First-principles data

MS-PBEl gives CaAs [F-43m] a volume per atom of 39.6 Å³ per atom. Experiment gives CaAs (P-62m) a volume of 26.39 Å³/atom (diffraction). DFT (r2SCAN) gives L12 Ni3Fe [Pm-3m] a bulk modulus K of 210 GPa. DFT (r2SCAN) predicts that Sc5InN6 [P4/mmm] (-2% biaxial strain in the (001) plane) has a volume per atom of 11.4 Å³ per atom. PET-OMat-S (machine-learned potential) predicts that HfCo2Ga [P42/mmc] has a GH of 67.02 GPa, a Hill-averaged Young's modulus of 174.9 GPa, a max. Γ phonon freq. (computed cell) of 235.5 cm^-1, an energy relative to the Fm-3m ordering of 110.5 meV/atom, a νH of 0.305 and an isotropic aggregate VP of 4.673 km s⁻¹. DFT-PBEsol gives Cs3K2AuAs2 [R-3m] an electron effective mass m* of 0.21 m₀. hybrid DFT (HSE06) predicts that WCo7 [Fm-3m] has a magnetization M of 1.58 μB/atom. CHGNet 0.3.0+D3(BJ) (machine-learned potential) gives Kr [Fm-3m] (at 1.5 GPa) a volume per atom of 32.0 Å³ per atom. DFT-PBEsol gives TaIrCo4 [F-43m] (-0.75% biaxial strain in the (001) plane) a volume per atom of 11.8 Å³ per atom. DFT-PBEsol predicts that Sc2GeSe [Cmcm] has an enthalpy of formation of -1.32 eV per atom. DFT-PBEsol gives SnGe11 [C222] (-0.5% biaxial strain in the (010) plane) a mean density of states in a window of roughly ±0.4 eV centred on EF of 0.050 states/eV per atom, a strain energy per atom of 0.468 meV/atom and an average in-plane normal stress (+ tensile, − compressive) of -0.587 GPa. DFT-PBEsol gives BaCaHgP2 [P1] (P1 order with 50% unlike pairs) a volume per atom of 26.3 Å³ per atom. DFT (r2SCAN) gives YTaN2O [P3_221] (remark: doubtful: it includes the strain energy of another functional's geometry) an enthalpy of formation of -2.14 eV per atom.